Simulation summary

According to r2SCAN, cesium nitrate in P3$_{1}$ has an E$_{form}$ of -1.07 eV/atom. Measurements on CsNO3 (P31) find a formation enthalpy of -118.11 kcal/mol, or -1.0244 eV/atom (298 K).
According to HSE06, rocksalt lithium fluoride has a theoretical electronic band gap of 11.49 eV. Experimentally, it has a band gap of 14.2 eV (bulk).
At the r2SCAN+rVV10, harmonic level, zincblende indium(III) arsenide (remark: without LO-TO splitting) shows a highest-frequency Γ mode without LO–TO splitting of 213 cm-1. Experimentally, it has a highest zone-centre phonon of 217.3 cm⁻¹ (zinc blende, 300 K, Raman).
At the revPBE level, monoclinic nickel diphosphide shows an E$_{form}$ of -0.35 eV/atom. Experimentally, it has a formation enthalpy of -129.3 kJ/mol (298 K, relative to white phosphorus).
At the BEEF-vdW level, scandium aluminate perovskite shows a K$_{0}$ of 202 GPa. In the lab, it shows a bulk modulus of 218 GPa (orthorhombic perovskite, 298 K).
At the revPBE level, ilmenite-type nickel titanium oxide shows a cell volume per atom of 10.5 A^3/atom. In the lab, it shows a volume of 10.11 Å³/atom (diffraction).
At the MS2 level, chalcopyrite AgGaS2 in I-42d shows a longitudinal acoustic velocity (v$_{L}$) of 4.40 km s⁻¹, a transverse sound velocity of 1.92 km s⁻¹ and a T$_{Debye}$ of 229 K. When it is measured, the Debye temperature is 255 K (T → 0 K).
At the r2SCAN0 level, chalcopyrite copper gallium telluride in I-42d shows a theoretical smallest direct band-gap energy E$_{g}$,dir of 2.29 eV. Experiment gives it a band gap of 1.23 eV (chalcopyrite).